DFT results

Fe3PtNi8 [No. 12] / EAM (force field) / bulk modulus 172 GPa
Zr3Ge3N8 [Imm2] / DFT-PBEsol / bulk modulus 182 GPa
In4AlP5 [No. 160] / PET-MAD-S 1.6 (machine-learned potential) / bulk modulus 67 GPa
trigonal Te [P3221] / PET-MAD-S 1.6 (machine-learned potential) / bulk modulus 18 GPa [lab value: bulk modulus 24 GPa]
BaScGeH [No. 187] / DFT-PBE / bulk modulus 45 GPa
MgZn5P [No. 123] / PET-OMat-S (machine-learned potential) / bulk modulus 60 GPa
Al6N5P [No. 8] / MACE-MPA-0 (machine-learned potential) / bulk modulus 161 GPa
LiZn [No. 227] / DFT-PBE / bulk modulus 43 GPa
Y2In3Al2N7 [No. 160] / PET-OMAD-S+D3(BJ) (machine-learned potential) / bulk modulus 192 GPa
Hg5S3Se2 [No. 119] / PET-OMAD-S (machine-learned potential) / bulk modulus 54 GPa
Ti2N (dititanium nitride) [No. 164] / SevenNet-0 (machine-learned potential) (remark: doubtful: the cell is unstable against strain in DFT) / bulk modulus 127 GPa
Li2VNbO6 [No. 148] / DFT-PBEsol / bulk modulus 149 GPa
Cs2AgCrCl6 [No. 164] / PET-OMat-S (machine-learned potential) / bulk modulus 9 GPa
Al5InSb4As2 [No. 8] / PET-OMat-S (machine-learned potential) / bulk modulus 51 GPa
Hf (hafnium) [No. 225] / PET-OMat-S (machine-learned potential) / bulk modulus 89 GPa [lab value: Hf (P63/mmc): bulk modulus 109 GPa]
Ag2SiO3 (silver metasilicate) [No. 63] / r2SCAN+rVV10 (remark: doubtful: it relaxed to a cell whose proportions differ from the given one's by over 8%) / bulk modulus 88 GPa
SnSi3C2Ge2 [No. 8] / SevenNet-l3i5 (machine-learned potential) (remark: doubtful: it relaxed to a cell whose proportions differ from the given one's by over 8%) / bulk modulus 101 GPa
InP (indium(III) phosphide) / DFT-PBE / bulk modulus 60 GPa [lab value: bulk modulus 71 GPa (cubic)]
AlLa [No. 221] / DFT (r2SCAN) / bulk modulus 51 GPa
InGaAl8P10 [No. 8] / PET-MAD-S 1.6 (machine-learned potential) / bulk modulus 78 GPa
Al4PAs3 [No. 160] / PET-MAD-S 1.6 (machine-learned potential) / bulk modulus 71 GPa
ZrSiO4 (zirconium orthosilicate) [No. 216] / DFT-PBE / bulk modulus 103 GPa [lab value: ZrSiO4 (zircon, tetragonal, I41/amd): bulk modulus 227 GPa (single crystal, high-pressure single-crystal XRD)]
CdZnGa4O8 [No. 216], with the lattice vectors of CdZnIn4O8 / MACE-MPA-0 (machine-learned potential) / bulk modulus 62 GPa
SnSi2 [No. 156] / DFT-PBEsol / bulk modulus 68 GPa